ScSnTe [P4/nmm, no. 129], under 4 GPa by r2SCAN+SOC → V/N 23.9 Å3/atom
GeSnS₃Se [Pm, no. 6] by DFT (LDA) → V/N 20.9 Å3/atom
CaScCu₂Pb₂ [P-3m1, no. 164] by HISS → V/N 22.3 Å3/atom
Ru [Pm-3n, no. 223] by HSE12 → V/N 13.6 Å3/atom; vs experiment: Ru (P63/mmc): volume = 13.55 Å³/atom (diffraction)